First-principles data

Task: estimate the PET-MAD-S 1.6 (machine-learned potential) result for Sn3Zn2Te5 [R-3m] (at 4 GPa).
Answer: V/N 26.4 A^3/atom

Q: What does RPA@PBEsol give for Fe2BeSi [P4/mmm, No. 123] (remark: doubtful: it includes the strain energy of another functional's geometry)?
A: The formation enthalpy is -0.20 eV atom⁻¹.

Q: What does MACE-MPA-0 (machine-learned potential) give for InHfTi [P4/nmm, No. 129]?
A: The formation enthalpy is 0.02 eV atom⁻¹.

Q: What does DFT-PBEsol give for KRhCl6 [R-3]?
A: The wavenumber of the lowest-lying optical phonon at the Brillouin zone centre (negative if imaginary) is 74.85 1/cm.

Task: estimate the PET-OMat-S (machine-learned potential) result for CoPt2Ni5 [Cmmm].
Answer: formation enthalpy -0.07 eV atom⁻¹

Q: What does DFT-PBEsol give for In2Sc6N [Fm-3m, No. 225]?
A: The V/N is 19.6 A^3/atom.

Task: estimate the DFT-HSE06 result for Ba3SrFe2Se9 [P3m1] (at 3 GPa) (remark: not the ground state).
Answer: calculated E_gap 0.00 eV

Q: What does DFT-r2SCAN give for SnCdAg2Se2Te2 [C2, No. 5]?
A: The density is 5.772 g/cm3 and the average nearest-neighbor distance is 2.667 Å.

Q: What does DFT-r2SCAN give for Cr2FeTe4 [C2/m, No. 12]?
A: The total magnetic moment per atom is 1.22 μ_B/atom.

Q: What does DFT-r2SCAN give for Cu2Ca2AsSb [Ama2, No. 40]?
A: The formation enthalpy is -0.85 eV atom⁻¹.

Task: estimate the rev-vdW-DF2 result for PdGeS3 [C2/m, No. 12].
Answer: V/N 21.4 A^3/atom

Q: What does DFT-r2SCAN give for Mn2CsF5 [Imma, No. 74]?
A: The total magnetic moment per atom is 0.00 μ_B/atom.

Task: estimate the PBEsol+DMFT result for Fe6CN2 [P-31m] (at 10 GPa).
Answer: long-time d-shell moment in the paramagnet (maximum over sites) 0.823 μ_B, maximum instantaneous local moment of a d shell 1.961 μ_B and quasiparticle mass renormalization 2.189

Task: estimate the DFT-r2SCAN result for BiGa2Sr2 [Cmmm, No. 65].
Answer: V/N 29.4 A^3/atom

Task: estimate the DFT-PBEsol result for Pd5MnAl4 [P4/mmm, No. 123] (remark: not the ground state; without LO-TO splitting).
Answer: highest phonon wavenumber at q = 0 (without LO–TO splitting) 323 1/cm

Q: What does vdW-DF2 give for Pb2SrTe3 [P-3m1, No. 164]?
A: The elastic stiffness constant C13 is 27.35 GPa, the elastic stiffness constant C33 is 54.13 GPa, the elastic stiffness constant C44 is 30.96 GPa, the ν (Hill average) is 0.257, the aggregate compressional wave velocity VP is 3.204 km/s and the vt (polycrystal) is 1.833 km/s.

Q: What does RPA@r2SCAN give for Ta2LiNaS4 [P-3m1, No. 164]?
A: The formation enthalpy is -1.49 eV atom⁻¹.

Task: estimate the DFT-r2SCAN result for Ga2Au2CaSr [P-3m1, No. 164] (uniaxially strained by -3% along [0001]).
Answer: V/N 22.9 A^3/atom

Q: What does DFT-HSE06 give for Nb2Pb4O9 [P6_3/m, No. 176]?
A: The calculated E_gap is 3.82 eV.

Task: estimate the rev-vdW-DF2 result for WMoSSe3 [P21/m] (at 0.5 GPa).
Answer: V/N 19.7 A^3/atom

Q: What does DFT-r2SCAN give for Hf2BaSrO6 [P4/mmm, No. 123]?
A: The formation enthalpy is -3.74 eV atom⁻¹.

In experiments on C18H8N4O2 (C2/m) at ambient pressure, the volume is 10.04 Å³/atom (296 K, diffraction).
Q: What does vdW-DF3-opt2 give for C18H8N4O2 [C2/m, No. 12] (at a pressure of 2 GPa)?
A: The V/N is 8.6 A^3/atom.

Task: estimate the DFT-PBEsol result for Ti6C5S [C2/m, No. 12].
Answer: formation enthalpy -0.97 eV atom⁻¹

Q: What does DFT-HSE06 give for Hg2Cu4SiGeS4Se4 [P1, No. 1] (-2.4% (010) biaxial strain, out-of-plane dimension fixed)?
A: The calculated E_gap is 1.22 eV.